First-principles data

When KNaI2 (R-3m) (+3% biaxial strain in the (0001) plane) is calculated with GW (G0W0 from PBE), the theoretical VBM–CBM gap is 5.73 eV.
When InGa2P3 (P3m1) (+1.5% biaxial strain in the (0001) plane, other dimensions held) is calculated with GLLB-SC, the theoretical VBM–CBM gap is 1.69 eV.
When the Ni-Al compound NiAl2 (#71) is calculated with DFT (PBEsol), the theoretical VBM–CBM gap is 0.00 eV.
We ran HSE06+D3(BJ) on an isolated sheet of GeAsSe (in-plane strain: +2%, biaxial) and found that its theoretical VBM–CBM gap is 2.62 eV.
We ran DFT (r2SCAN) on a sheet of VSSe (on the lattice of MoSSe) and found that its theoretical VBM–CBM gap is 0.59 eV.
We ran DFT (PBEsol) on ordered Mg0.25Zn0.75Te (#8) and found that its theoretical VBM–CBM gap is 1.28 eV. As measured, Mg0.25Zn0.75Te (alloy, F-43m) has a band gap of 2.4 eV (UV-vis-NIR transmittance).
We ran rSCAN on Sn4CuAu3 (P-3m1) and found that its theoretical VBM–CBM gap is 0.00 eV.
We ran hybrid DFT (HSE06) on lanthanum bismuth aluminum oxide (LaBiAl2O6) (#123) and found that its theoretical VBM–CBM gap is 4.46 eV.
When GeSiO4 (C2221) is calculated with hybrid DFT (HSE06), the theoretical VBM–CBM gap is 6.32 eV.
We ran GW (G0W0 from PBE) on gallium aluminum arsenide (Ga2AlAs3) (#156) and found that its theoretical VBM–CBM gap is 1.25 eV.
When Ni2InSb (Pmma) is calculated with DFT (PBE), the theoretical VBM–CBM gap is 0.00 eV.
When ordered PbSe0.5Te0.5 (#99) (-0.5% strain applied along the [001] axis) is calculated with HSE06@PBE, the theoretical VBM–CBM gap is 0.63 eV. Experiment gives unstrained PbSe0.5Te0.5 (alloy, Fm-3m) a band gap of 0.3 eV (300 K, optical gap).
We ran HSE06@PBE on Cs2Pb2Cl3Br3 (Pmmm) (+2.4% uniaxial strain along [010]) and found that its theoretical VBM–CBM gap is 2.06 eV. Experimentally, unstrained CsPbBr1.5Cl1.5 (alloy, Pnma) has a band gap of 2.72 eV.
We ran DFT (PBEsol) on cesium gold bismuth bromide (Cs2AuBiBr6) (#123) (pressure: 1 GPa) and found that its theoretical VBM–CBM gap is 0.00 eV.
When rubidium indium selenide (RbIn3Se2) (#191) is calculated with DFT (PBE), the theoretical VBM–CBM gap is 0.00 eV.
We ran rev-vdW-DF2 on molybdenum rhenium telluride (MoReTe4) (#187) (pressure: 1 GPa) and found that its theoretical VBM–CBM gap is 0.00 eV.
We ran DFT (PBEsol) on strontium zirconium tin oxide (Sr2ZrSnO6) (#87) (uniaxial [001] strain of +1.6%, laterally clamped) and found that its theoretical VBM–CBM gap is 3.93 eV.
We ran DFT (r2SCAN) on indium lithium oxide (InLiO) (#12) (pressure: 8 GPa) and found that its theoretical VBM–CBM gap is 0.00 eV.
When an isolated sheet of Sb2OS2 (uniaxial strain of +4.8% in the sheet plane, transverse to the shortest primitive vector) is calculated with hybrid DFT (HSE06), the theoretical VBM–CBM gap is 2.82 eV.
When the Pt-Ag-Ru compound PtAgRu4 (#123) is calculated with DFT (PBE), the theoretical VBM–CBM gap is 0.00 eV.
We ran hybrid DFT (HSE06) on tantalum tungsten oxide (TaWO5) (#51) and found that its theoretical VBM–CBM gap is 0.00 eV.
When PdAu (R-3m) (+2.4% biaxial strain in the (0001) plane) is calculated with DFT (r2SCAN), the theoretical VBM–CBM gap is 0.00 eV.
When In2AlGaN3As (#8) is calculated with DFT (PBEsol), the theoretical VBM–CBM gap is 0.00 eV.
When Ag3SI (#155) is calculated with HSE06@PBE, the theoretical VBM–CBM gap is 1.24 eV. Experiment gives Ag3SI (β, Pm-3m) an optical gap of 1.11 eV (298 K, annealed, photoacoustic spectroscopy).
We ran DFT (r2SCAN) on ordered CdS0.5Se0.5 (#156) (pressure: 1 GPa) and found that its theoretical VBM–CBM gap is 1.24 eV.
We ran HSE06@PBE on AsP4TaO10 (#7) and found that its theoretical VBM–CBM gap is 3.23 eV.
We ran HSE06@PBE on ordered Mg0.5Zn0.5O (#227) and found that its theoretical VBM–CBM gap is 4.59 eV. When Mg0.5Zn0.5O (alloy) is measured, the band gap is 4.5 eV (film, metastable solid solution).
When V5B2Si (I4/mcm) (+1.2% uniaxial strain along [100]) is calculated with r2SCAN+rVV10, the theoretical VBM–CBM gap is 0.00 eV.
When the Co-Ti-Cu compound CoTiCu2 (#47) (in the CoNiCu2 lattice) is calculated with MS2, the theoretical VBM–CBM gap is 0.00 eV.
We ran HSE06@PBE on cesium lead bromide (CsPbBr3) (#38) (-1.2% strain applied along the [010] axis) and found that its theoretical VBM–CBM gap is 2.28 eV.
When rock salt SrSe (#225) (uniaxial [001] strain of +2.4%, laterally clamped) is calculated with GLLB-SC, the theoretical VBM–CBM gap is 4.37 eV. Experimentally, unstrained SrSe (NaCl type, Fm-3m) has an optical gap of 3.73 eV (300 K, absorption edge).
We ran DFT (PBEsol) on the Sc-Ru-Zn-Ga compound Sc4RuZnGa2 (#166) (uniaxial [0001] strain of -2.25%, laterally clamped) and found that its theoretical VBM–CBM gap is 0.00 eV.